Simulation summary

At the LDA on rescaled PBEsol geometries level, the (11 -1 1) surface of Rh (Fm-3m) (unreconstructed, vicinal to (100)) (remark: not checked against measurements) shows a work function of 5.38 eV.
At the optB88-vdW//rev-vdW-DF2 level, a (201)-oriented RhSi surface (Pnma) (outer planes as cut: RhSi/Rh/Si/Si at depths of 0.0/0.3/0.6/1.0 Å, axes: 5.6 × 3.1 × 6.4 Å) (remark: not checked against measurements) shows a work function of 4.80 eV.
According to r²SCAN+rVV10 on rescaled PBEsol geometries, the (331) surface of NiSi2 (fluorite structure, unreconstructed, terrace ending in a whole Si-Ni-Si layer, vicinal to (111), second lowest-energy edge termination in PBEsol at midway chemical potentials, whose least coordinated atom is Ni with 4 neighbours, with 1 fewer Si atom per period than the crystal and its terraces would have) (remark: not checked against measurements) has a work function of 4.79 eV.
At the r²SCAN+rVV10 on rescaled PBEsol geometries level, a (100)-oriented Cu surface (Fm-3m) (unreconstructed) (remark: not checked against measurements) shows a work function of 4.61 eV. As measured, the (100) surface of Cu (Fm-3m) has a work function of 4.65 eV (fcc, (100) face, UPS).
According to r²SCAN+rVV10 on rescaled PBEsol geometries, the (2 2 -1) surface of MoSi2 (C11b structure, unreconstructed, vicinal to (110), lowest-energy edge termination in PBEsol at midway chemical potentials, whose least coordinated atom is Si with 5 neighbours, with 1 more Si atom per period than the crystal and its terraces would have) (remark: not checked against measurements) has a work function of 4.27 eV.
At the r²SCAN+rVV10//rev-vdW-DF2 level, a (11-20)-oriented TaSi2 surface (P6_422) (outer planes as cut: TaSi2/Si2/Ta2/Si2 at depths of 0.0/1.1/1.2/1.3 Å) (remark: not checked against measurements) shows a work function of 4.35 eV. Experimentally, TaSi2 (P6222) has a work function of 4.71 eV (298 K).
At the RPBE//rev-vdW-DF2 level, a (111)-oriented ZrSi2 surface (Cmcm) (outer planes as cut: Zr/Si/Si2/Si at depths of 0.0/0.1/0.9/1.7 Å, axes: 3.7 × 14.8 × 3.7 Å) (remark: not checked against measurements) shows a work function of 3.84 eV. In the lab, ZrSi2 (Cmcm) shows a work function of 3.8 eV (298 K).
At the r2SCAN meta-GGA level, the (100) surface of NiAl (Pm-3m) (17.2 Å slab, relaxed in the 1×1 cell, cut between atomic planes 1.43 Å apart, with Ni outermost on one side and Al on the other) (remark: r2SCAN probably overstates the clean faces' magnetism) shows a work function (on the side cut with Ni outermost) of 4.66 eV and a work function (on the side cut with Al outermost) of 3.91 eV.